Calculated properties

formula; symmetry; case; method; remark; result; measured
MnPdF4; Cmmm; spins ferromagnetic; GGA-PBEsol; -; average volume per atom 13.2 Å³/atom; -
Nb₂MoS₄Se₂; -; 2D sheet; GGA-PBE; doubtful; conduction band minimum below the vacuum level 5.71 eV; -
CdSc₂O₄; Fd3̄m; -; GGA-PBEsol; -; effective mass of electrons 0.35 mₑ; -
In₂AlSbAs₂; P3m1; (0001) in-plane biaxial strain of -1.6%; GGA-PBEsol; -; average volume per atom 27.8 Å³/atom; -
Ba₂LaCu₂TlO₇; Pmm2; +0.5% uniaxial strain parallel to [001]; r²SCAN; -; average volume per atom 15.0 Å³/atom; -
Ca3In2As4; Pnnm; -; HSEsol; -; computed minimum direct energy gap 0.798 eV; -
cubic In₂Ge₂O₇; -; -; GGA-PBE; -; average volume per atom 10.9 Å³/atom; In2Ge2O7 (C2/m): volume = 12.54 Å³/atom (diffraction)
Zr₂Nb₃C₂N₃; R3m; -; r²SCAN; -; "cell parameter a 3.201 angstrom; unit cell dimension c 38.99 angstrom; density 7.592 g/cc; mean nearest-neighbour distance 2.235 angstrom; shortest Nb–neighbor distance in the first coordination shell 2.196 angstrom; longest Nb–X distance (X = first-shell neighbor) 2.312 angstrom"; -
Ga₂AlSbAs₂; Pm; -; MACE-MPA-0 (machine-learned potential); -; bulk modulus 58 GPa; -
TaN; P6₃/mmc; fixed TcN cell; optB88-vdW; -; "average DOS within approximately ±0.2 eV of the Fermi level 0.237 states/eV per atom; average band velocity magnitude at EF 5.170 10⁵ m/s"; -
PbS; Cmcm; -; PET-OMat-S (machine-learned potential); doubtful: it includes the strain energy of another functional's geometry; ΔHf -0.51 eV/atom; PbS (cubic, Fm-3m): formation enthalpy = -98.3 kJ/mol (298 K)
Zn₃As₂; Pn3̄m; -; PBE+D3; -; average volume per atom 20.1 Å³/atom; volume = 19.61 Å³/atom (diffraction)
HfNbIr₂O₈; C2/m; +1% uniaxial strain parallel to [001]; GGA-PBE; -; "cell parameter a 9.300 angstrom; b lattice parameter 6.391 angstrom; unit cell dimension c 4.733 angstrom; density 9.254 g/cc; mean nearest-neighbour distance 2.021 angstrom; shortest O–neighbor distance in the first coordination shell 2.000 angstrom"; -
PbHfO₂S; P4/mmm; -; GGA-PBE; doubtful; hole effective mass (harmonic mean over directions) 1.892 mₑ; -
ZnAl₂; P3̄m1; -; GGA-PBEsol; -; softest optical mode frequency at q = 0 (negative if unstable) 94.17 cm-1; -
MgI2; -; sheet, +1.6% uniaxial strain in its plane, at right angles to a shortest lattice vector, other dimensions held; HSE06@PBE; -; ionization potential 6.97 eV; -